Computed values

Calculations on the (110) surface of LiNiCdIn [F-43m] (4.5 Å thin film) with GGA-PBE yield a nearest-neighbor distance averaged over all atoms of 2.651 angstrom, a film thickness t from the outermost nuclear positions of 2.752 angstrom and a shortest interatomic contact of 2.579 angstrom. Calculations on a sheet of SbVSe4 [P2/m] (2 layers) with PBE+D3(BJ) (remark: doubtful) yield a DOS spin polarization near EF of 37.78 %. With LDA, we obtain for a film with its surfaces parallel to the (11-20) planes of HfSn (roughly 8 Å in thickness, outermost Hf sites occupied by Li) a workfunction of 3.7 eV. Calculations on V_Ta⁰ (site 2 of 3) in ordered Ta1.5Nb0.5O5 [Amm2] (28 atoms per supercell) with GGA-PBE yield a total magnetization of the cell of 5 μ_B and a largest on-site spin moment of 1.159 μ_B. With GGA-PBE, we obtain for Si_Ge⁰ in ordered Sn0.125Ge0.125Si0.75 [P-42m] (32 atoms per supercell) an average outward displacement of the defect's nearest neighbors of -0.045 angstrom and a maximum host-atom displacement of 0.045 angstrom. Calculations on Ga3AlN4 [P3m1] with GGA-PBEsol yield an atomic volume of 11 A^3/atom. Calculations on Hf_Bi⁰ in HfPtBi [I4mm] (27 atoms per supercell) with GGA-PBE yield an average outward displacement of the defect's nearest neighbors of -0.090 angstrom and a maximum host-atom displacement of 0.204 angstrom. With GGA-PBEsol, we obtain for V_O⁰ (next to 2 Ru and 1 Ti) in TiRu3O8 [R-3] (24 atoms per supercell) an average outward displacement of the defect's nearest neighbors of 0.084 angstrom and a maximum host-atom displacement of 0.401 angstrom. With GGA-PBEsol, we obtain for Ti3CrMo2N6 [P-6] a D_calc of 6.538 g/cc, a nearest-neighbor distance averaged over all atoms of 1.987 angstrom, a cell length a of 5.000 angstrom, a unit-cell parameter c of 5.531 angstrom, a mean bond length at the Mo site for 6-fold coordination of 2.089 angstrom and a mean bond length at the Cr site for 6-fold coordination of 2.036 angstrom. Experiment gives WS2 (R3m) an electron affinity of 3.62 eV (film, 1 layer, inverse photoemission with UPS). With LDA, we obtain for a 2D form of 2H-tungsten disulphide (3 monolayers) a conduction band minimum below the vacuum level of 4.4 eV. Calculations on In_Mo (site 3 of 3) in Mo3ReS8 [Pmm2] (1 out of 6) with PBE+D3(BJ) yield a cell length a of 3.248 angstrom, a cell length b of 11.70 angstrom, a unit-cell parameter c of 5.570 angstrom, an average distance from the dopant site to its 6 nearest neighbors of 2.541 angstrom and a volume change per atom of 2.803 %. Measurements on bulk InN (P63mc) find a band gap of 0.7 eV (300 K, direct). Calculations on the (10-10) surface of wurtzite indium(III) nitride (12.4 Å thin film) with PW91 yield a calculated band gap of 0.2 eV. As measured, bulk PtGe2 (Pnnm) has a band gap of 0 eV (metallic, no gap). With RPBE, we obtain for the (110) surface of PtGe2 (platinum digermanide) [Pnnm] (12.7 Å thin film) a calculated band gap of 0.0 eV. With GGA-PBE, we obtain for the (010) surface of Ca4CTeI2 [C2/m] (8.3 Å thin film) a nearest-neighbor distance averaged over all atoms of 2.662 angstrom, a film thickness t from the outermost nuclear positions of 6.913 angstrom and a shortest interatomic contact of 2.207 angstrom. With GGA-PBEsol, we obtain for the (010) surface of ordered Hf0.5Zr0.5O2 [Pmmn] (5.4 Å thin film) an IP of 4.7 eV. Calculations on IrNi3GeSi3 [Pm] with GGA-PBEsol yield a cell length a of 5.230 angstrom, a cell length b of 3.384 angstrom, a unit-cell parameter c of 5.784 angstrom and a cell angle beta (conventional cell) of 90.35 °. Calculations on As_Se (next to 3 Mo) in ordered W0.5Mo0.5Se2 [P-6m2] (1 out of 16) with r2SCAN+rVV10 (remark: doubtful) yield a total magnetization of the cell of 0.222 μ_B and a largest on-site spin moment of 0.031 μ_B. Calculations on Cu3Au-type Ag3Au with GGA-PBE yield a bulk modulus B of 103 GPa. With GGA-PBE, we obtain for Ge7Si5 [P3m1] a cell length a of 3.969 angstrom and a unit-cell parameter c of 19.66 angstrom. Calculations on In4AlGaP2As4 [P1] with r²SCAN yield an electron effective mass of 0.06 m₀. With r2SCAN+rVV10, we obtain for Sn3ZnO4 [Cmmm] an electronic density of states near the Fermi level (within about 0.4 eV) of 0.213 states/eV per atom. Calculations on the (0001) surface of hcp ruthenium metal [P6_3/mmc] (12.7 Å thin film) with GGA-PBE (remark: doubtful: it includes the strain energy of another functional's geometry) yield a γ_surf of 2.6 J/m2. Calculations on V_Se⁰ (next to 3 Mo) in NbMoSe4 [P-6m2] (24-atom supercell, referenced to the pure elements) with GGA-PBE (remark: doubtful: it includes the strain energy of another functional's geometry) yield a defect formation enthalpy ΔHf of 3.0 eV. Calculations on the (110) surface of Mn (manganese metal) [Fm-3m] (16.1 Å thin film) with GGA-PBEsol (remark: doubtful) yield an electronic density of states near the Fermi level (within about 0.2 eV) of 1.523 states/eV per atom.